Computed values

Task: estimate the HSE result for Ti3Zn2NiInAl2 (space group Amm2).
Answer: volume 15.4 Å³/atom

Task: estimate the MACE-MPA-0 (machine-learned potential) result for RhCu2 (space group Immm).
Answer: volume 12.9 Å³/atom

Q: What does GGA-PBEsol give for Sn3Si2 (space group Imm2) (-0.5% uniaxial strain along [010])?
A: The volume is 28.2 Å³/atom.

Task: estimate the PET-OMat-S (machine-learned potential) result for W2IrRh (space group P4/mmm).
Answer: volume 15.1 Å³/atom

Q: What does PET-OMat-S (machine-learned potential) give for In3Al2As4Sb (space group Imm2)?
A: The volume is 28.3 Å³/atom.

Task: estimate the BEEF-vdW result for Mo2AlRh (space group P4/mmm).
Answer: volume 15.1 Å³/atom

Task: estimate the AM05 result for HgCu4 (space group I4/m).
Answer: volume 13.1 Å³/atom

Task: estimate the HSE result for K2BiF6 (space group P-3m1).
Answer: volume 17.2 Å³/atom

Q: What does r²SCAN give for Rb2MnCl4 (space group I4/mmm)?
A: The volume is 29.3 Å³/atom.
As measured, it has a volume of 29.40 Å³/atom (diffraction).

Q: What does LAK give for NiAlGe (space group F-43m)?
A: The volume is 15.0 Å³/atom.

Q: What does GGA-PBEsol give for Ti3Mo (space group Immm)?
A: The volume is 16.1 Å³/atom.

Q: What does PET-MAD-S 1.6 (machine-learned potential) give for AgGaSTe (space group Cc)?
A: The volume is 25.8 Å³/atom.

Q: What does PET-OMAD-S (machine-learned potential) give for In4Sb3P (space group P-43m)?
A: The volume is 32.1 Å³/atom.

Task: estimate the MACE-MPA-0 (machine-learned potential) result for LuHf3Pd4 (space group Cm).
Answer: volume 19.3 Å³/atom

Task: estimate the rev-vdW-DF2 result for Sb2Se2Te (space group R-3m).
Answer: volume 28.9 Å³/atom
In experiments on Sb2Se2Te (R3m), the volume is 28.79 Å³/atom (diffraction).

Q: What does SevenNet-0 (machine-learned potential) give for VIrRh (space group P63/mmc)?
A: The volume is 14.0 Å³/atom.

Task: estimate the GGA-PBEsol result for InGaTe (space group P3m1) (uniaxial [0001] strain of +1%).
Answer: volume 26.2 Å³/atom

Q: What does r2SCAN+rVV10 give for Mg2Si (space group Fm-3m)?
A: The volume is 21.0 Å³/atom.
When Mg2Si (Fm-3m) is measured, the volume is 21.34 Å³/atom (diffraction).

Task: estimate the r²SCAN result for Ca2MgN2 (space group C2/m).
Answer: volume 17.4 Å³/atom

Task: estimate the r²SCAN result for LiBaScAs2 (space group I-4m2).
Answer: volume 25.4 Å³/atom

Q: What does HSE give for hexagonal Li3P?
A: The volume is 14.4 Å³/atom.
Experimentally, it has a volume of 14.63 Å³/atom (167 K, diffraction).

Task: estimate the r²SCAN result for InGa4BSb6 (space group P3m1).
Answer: volume 28.1 Å³/atom

Q: What does DFT-LDA give for Ba5SSe4 (space group Immm)?
A: The volume is 33.5 Å³/atom.

Task: estimate the GGA-PBEsol result for Ag2ZnSiO4 (space group I-42m).
Answer: volume 12.6 Å³/atom
Experiment gives Ag2ZnSiO4 (Pc) a volume of 12.98 Å³/atom (diffraction).

Q: What does r²SCAN give for gahnite (ZnAl2O4) (uniaxial [111] strain of -1.5%)?
A: The volume is 9.3 Å³/atom.
In the lab, unstrained ZnAl2O4 (Fd-3m) shows a volume of 9.46 Å³/atom (diffraction).

Task: estimate the r2SCAN+D3(BJ) result for AgInSe2 (space group R-3m).
Answer: volume 22.1 Å³/atom
As measured, AgInSe2 (I-42d) has a volume of 27.00 Å³/atom (diffraction).

Q: What does r2SCAN+SOC give for La4Zn3Ga (space group R-3m)?
A: The volume is 26.5 Å³/atom.

Q: What does PBEsol+U give for YVO4 (space group I41/amd)?
A: The volume is 13.2 Å³/atom.
When it is measured, the volume is 13.28 Å³/atom (diffraction).

Q: What does r2SCAN+SOC give for Li3VS3Se (space group R3m)?
A: The volume is 26.8 Å³/atom.

Q: What does PET-OMAD-S (machine-learned potential) give for Rh4Bi4Se3S (space group R3)?
A: The volume is 20.2 Å³/atom.

Task: estimate the PET-MAD-S 1.6 (machine-learned potential) result for Ba2CuN2 (space group I4/mmm).
Answer: volume 21.5 Å³/atom

Task: estimate the optB88-vdW result for HgMg3O4 (space group P-4m2).
Answer: volume 13.7 Å³/atom